Formula & Symmetry & experimental value & Functional & Remark & Volume per atom [Å³/atom] \\
\hline
BaF$_{8}$Sn$_{2}$V & P$\bar{1}$, No. 2 & - & DFT (PBEsol) & - & 15.9 \\
FeCo4Pd2Pt3 & Pmm2 & - & DFT (PBEsol) & - & 12.9 \\
Ag$_{3}$GeS$_{4}$ & Pmn2$_{1}$, No. 31 & - & DFT (PBEsol) & - & 21.5 \\
Al$_{6}$NbPt$_{6}$Ti$_{3}$ & Pmm2, No. 25 & - & r2SCAN meta-GGA & - & 15.4 \\
Rh$_{5}$W$_{4}$Zn & P4/mmm, No. 123 & - & r2SCAN meta-GGA & - & 14.4 \\
Cu$_{2}$SSe$_{2}$Si & Cmc2$_{1}$, No. 36 & - & r2SCAN meta-GGA & - & 19.5 \\
BaSn$_{2}$Te$_{3}$ & Pmc2$_{1}$, No. 26 & - & HSE06 hybrid DFT & - & 35.9 \\
Ca3PBr3 & Pm-3m & - & LC-ωPBE & - & 28.8 \\
SrHOI & Pnma & - & MACE-MPA-0 (machine-learned potential) & - & 23.7 \\
La$_{5}$SSe$_{4}$ & I4/mmm, No. 139 & - & r2SCAN meta-GGA & - & 27.9 \\
zincblende scandium mononitride & - & ScN (Fm-3m): volume 11.46 Å³/atom (diffraction) & r²SCAN0 & - & 14.4 \\
HfCu2Al & P63/mmc & - & DFT (PBEsol) & - & 14.8 \\
Fe$_{5}$TaTi$_{4}$ & P4/mmm, No. 123 & - & r2SCAN meta-GGA & doubtful & 13.1 \\
Pt$_{2}$SSnTe$_{5}$ & Cm, No. 8 & - & rVV10 & - & 27.4 \\
FePt4 & I4/m & - & EAM (force field) & - & 14.1 \\
AlTi$_{5}$Zn$_{2}$ & I4/mmm, No. 139 & - & DFT (PBEsol) & - & 15.5 \\
Zn3Se2Te & P63mc & - & MACE-MPA-0 (machine-learned potential) & - & 25.7 \\
Ga$_{4}$Sr$_{3}$ & Immm, No. 71 & - & PET-OMat-S (machine-learned potential) & - & 29.5 \\
Cd$_{2}$HgS$_{2}$Se & Cmc2$_{1}$, No. 36 & - & Stillinger-Weber (force field) & - & 25.9 \\
GaRu$_{2}$ & P2$_{1}$/m, No. 11 & - & r2SCAN meta-GGA & - & 13.5 \\
Pb$_{4}$SSe$_{2}$Te & R3m, No. 160 & - & r2SCAN meta-GGA & - & 30.0 \\
GaTi$_{6}$Zn & Pm$\bar{3}$, No. 200 & - & SevenNet-0 (machine-learned potential) & - & 16.2 \\
Ir$_{4}$Zn$_{5}$ & I4/mmm, No. 139 & - & r2SCAN meta-GGA & - & 13.8 \\
In3BP4 & Pmm2 & - & r2SCAN meta-GGA & - & 21.6 \\
AlAs$_{2}$GaIn$_{6}$N$_{6}$ & Cm, No. 8 & - & rev-vdW-DF2 & - & 17.1 \\
ScGaO3 & P63/mmc & - & DFT (PBEsol) & - & 11.5 \\
Co$_{3}$Mo$_{2}$Si$_{4}$ & Imm2, No. 44 & - & r2SCAN meta-GGA & - & 13.5 \\
Ba3Sr3La2In8 & I4/mmm & - & r2SCAN meta-GGA & - & 34.8 \\
Ag$_{2}$GaSr$_{2}$ & C2/c, No. 15 & - & PET-OMAD-S (machine-learned potential) & - & 25.7 \\
Nb$_{2}$Ta & I4/mmm, No. 139 & - & r²SCAN+SOC & - & 18.0 \\
O$_{8}$P$_{2}$SnZn & C2/m, No. 12 & - & MACE-MPA-0 (machine-learned potential) & - & 12.5 \\
HfS$_{3}$Se$_{3}$Zr$_{2}$ & Cm, No. 8 & - & BEEF-vdW & - & 26.2 \\